{"formula": "C1 Ga1 Ru3", "sg": "No. 221", "xc": "r²SCAN", "calculated band-gap energy [eV]": 0.00}
{"formula": "Cd1 Cl6 K4", "sg": "No. 167", "case": "biaxial ε_∥ = +3%, (0001) plane", "experimental value": "unstrained Cd1 Cl6 K4 (R-3c): volume 28.19 Å³/atom (diffraction)", "xc": "MACE-MPA-0 (machine-learned potential)", "atomic volume [Å3/atom]": 31.7}
{"formula": "Rb3 Se1 Ta1 Te3", "sg": "No. 160", "xc": "GGA-PBEsol", "crystallographic density D_x [g/cm^3]": 4.666, "⟨d_NN⟩ [Å]": 2.821, "lattice parameter a [Å]": 12.39, "c-axis lattice parameter [Å]": 7.219, "avg. NN distance at the Rb site (5 neighbors) [Å]": 3.591}
{"formula": "In1 Lu1 Sc2 Se8 Tl4", "sg": "No. 12", "xc": "SevenNet-l3i5 (machine-learned potential)", "atomic volume [Å3/atom]": 27.5}
{"formula": "In4Al3As4Sb3", "sg": "R3m", "xc": "PET-OMAD-S (machine-learned potential)", "atomic volume [Å3/atom]": 28.5}
{"formula": "Al1 Co4 Hf3", "sg": "No. 166", "case": "fixed Hf₃Ru₄Al cell", "xc": "PBEsol+DMFT", "max. long-lived d moment (PM state) [μB]": 0.680, "maximum instantaneous local moment of a d shell [μB]": 1.542, "mass enhancement m*/m": 2.127}
{"formula": "Al7 As6 P1", "sg": "No. 160", "case": "+2% (0001) biaxial strain, out-of-plane dimension fixed", "xc": "GGA-PBEsol", "electron effective mass m* [m_e]": 0.33}
{"formula": "ScNiGa", "sg": "P-62m", "case": "+1.5% uniaxial strain along [1-100]", "xc": "vdW-DF2", "calculated band-gap energy [eV]": 0.00}